Q: What does rev-vdW-DF2 give for Sc₂Co in I4/mcm, tetragonal?
A: The V/N is 18.1 Å3/atom.
When Sc2Co (I4/mcm) is measured, the volume is 19.04 Å³/atom (diffraction).

Q: What does RPBE give for LaAuSb₂ in P4/nmm, tetragonal?
A: The E_f is -0.76 eV/atom.

Q: What does RPBE give for HoRh in Pm-3m (remark: 4f moments left out)?
A: The spin moment at the Rh site is 0.00 Bohr magnetons.

Task: estimate the B3LYP result for Sm2O3 in C2/m (on the r2SCAN structure) (remark: 4f levels left out).
Answer: theoretical electronic band gap 5.66 eV
When Sm2O3 (B-form, C2/m) is measured, the optical gap is 5.04 eV (film, 298 K, UV absorption edge).

Task: estimate the mTASK result for Na₂MnGe₂Se₆ in I4/mcm, tetragonal (lattice parameters and atomic positions from r2SCAN+rVV10).
Answer: theoretical electronic band gap 2.31 eV
As measured, it has an optical gap of 1.93 eV (an indirect gap, at an unstated temperature, by UV-vis-NIR spectroscopy).

Q: What does PBE+D3 give for B₂S₃-I?
A: The V/N is 19.4 Å3/atom.
Experiment gives it a volume of 20.04 Å³/atom (diffraction).

Task: estimate the PBE0 result for cubic CoSe₂ in Pa3̄, cubic.
Answer: V/N 17.8 Å3/atom
In the lab, CoSe2 (Pa-3) shows a volume of 16.76 Å³/atom (diffraction).

Task: estimate the HSE06 result for orthorhombic LaScO3 in Pnma.
Answer: a 5.791 angstrom, b 8.086 angstrom and unit cell dimension c 5.660 angstrom
In experiments on LaScO3 (Pnma), a = 5.794, b = 8.095, c = 5.678 Å (295 K, on the paper's own axes).

Q: What does HSEsol give for columbite MnNb₂O₆?
A: The static k value is 22.0.
In experiments on MnNb2O6 (Pbcn), the static permittivity is 22.4 (ceramic, microwave frequency).

Q: What does B3LYP give for YAlO₃ in Pnma, orthorhombic?
A: The K_0 is 201 GPa.
In the lab, it shows a bulk modulus of 192 GPa (isothermal equation of state from diffraction to 8.8 GPa).

Q: What does vdW-DF3-opt2 give for tetragonal TlInSe₂?
A: The K_0 is 30 GPa.

Task: estimate the optB86b-vdW result for tetragonal CsO₂.
Answer: E_f -1.03 eV/atom
When it is measured, the formation enthalpy is -286.2 kJ/mol (single crystal, 298 K).

Q: What does diffusion Monte Carlo give for cubic BaTiO₃ in Pm3̄m, cubic (r2SCAN-optimized structure)?
A: The energy of cohesion is 6.10 eV/atom.

Q: What does HSE06+D3 give for FeGa₃ in P4₂/mnm, tetragonal?
A: The V/N is 14.9 Å3/atom.
In the lab, it shows a volume of 16.12 Å³/atom (diffraction).

Task: estimate the B3LYP result for rock-salt HfC.
Answer: rigidity modulus μ of the isotropic aggregate 191 GPa, Young's modulus (isotropic average) 451 GPa, Poisson's ratio (polycrystalline average) 0.181, stiffness matrix element C11 489 GPa, stiffness matrix element C12 109 GPa and stiffness matrix element C13 109 GPa
When HfC (Fm-3m) is measured, the shear modulus is 179 GPa (rock salt), the Young's modulus is 420 GPa (rocksalt, 298 K), the Poisson's ratio is 0.17 (rock salt), the C11 is 500 GPa and the C12 is 114 GPa (B1 NaCl, 298 K).

Q: What does B3LYP give for ErVO4 in I41/amd?
A: The K_0 is 139 GPa.
In the lab, it shows a bulk modulus of 136 GPa (from Brillouin-scattering elastic constants).

Q: What does rVV10 give for TlAgTe2 in I-4m2?
A: The V/N is 30.9 Å3/atom.
In the lab, it shows a volume of 29.23 Å³/atom (diffraction).

Q: What does BLYP give for zinc-blende GaAs in F4̄3m, cubic?
A: The V/N is 25.1 Å3/atom.
Measurements on it find a volume of 22.59 Å³/atom (diffraction).

Task: estimate the PBE result for full-Heusler Ru₂TiGe.
Answer: V/N 14.1 Å3/atom

Q: What does MS2 give for AlOCl in Pmmn?
A: The a is 3.141 angstrom, the b is 3.623 angstrom and the unit cell dimension c is 8.309 angstrom.
In the lab, it shows a = 3.61, b = 3.62, c = 7.67 Å (diffraction, on the paper's own axes).

Task: estimate the r2SCAN+D3 result for B2 TiNi.
Answer: magnetic moment per atom 0.00 μB/atom

Q: What does MS2 give for L12 YPt₃?
A: The a is 4.065 angstrom.
As measured, it has a = 4.069 Å (diffraction).

Task: estimate the HSEsol result for Mg3Al2Si3O12 in Ia-3d (remark: without LO-TO splitting).
Answer: highest phonon wavenumber at q = 0 (without LO–TO splitting) 1088 cm-1

Task: estimate the r2SCAN result for Mo2N in I41/amd.
Answer: E_f -0.32 eV/atom
In the lab, it shows a formation enthalpy of -81.89 kJ/mol (powder, 298 K, combustion calorimetry).

Q: What does PBE give for AlB2-type HfB₂ in P6/mmm, hexagonal?
A: The K_0 is 250 GPa.
Experimentally, HfB2 (P6/mmm) has a bulk modulus of 222 GPa.

Q: What does revPBE give for MgCr2O4 in Fd-3m?
A: The V/N is 10.8 Å3/atom.
When it is measured, the volume is 10.33 Å³/atom (diffraction).

Task: estimate the vdW-DF-cx result for Co₃Al₂Si₃O₁₂ in Ia3̄d, cubic.
Answer: stiffness matrix element C33 300 GPa, stiffness matrix element C44 85.4 GPa and stiffness matrix element C66 85.4 GPa

Q: What does r2SCAN0 give for SmPO₄ in P2₁/c, monoclinic?
A: The V/N is 11.7 Å3/atom.
In experiments on it, the volume is 11.85 Å³/atom (diffraction).

Task: estimate the BLYP result for tetragonal LaOCl.
Answer: a 4.190 angstrom and unit cell dimension c 7.148 angstrom
When it is measured, a = 4.107, c = 6.865 Å (powder X-ray diffraction).

Task: estimate the G0W0 from r2SCAN result for Ba₂YInSe₅ in Cmc2₁, orthorhombic (lattice parameters and atomic positions from r2SCAN+rVV10).
Answer: theoretical electronic band gap 2.56 eV
In experiments on it, the band gap is 2.31 eV (powder, diffuse reflectance).

Q: What does r2SCAN give for KIO₄ in I4₁/a, tetragonal?
A: The static k value is 5.7.
Experimentally, KIO4 (I41/a) has a static permittivity of 5.09 (scheelite structure, polycrystal, 298 K).

Q: What does r2SCAN+rVV10 give for dimorphite (As₄S₃)?
A: The K_0 is 11 GPa.
When it is measured, the bulk modulus is 17 GPa (β, 298 K, isothermal).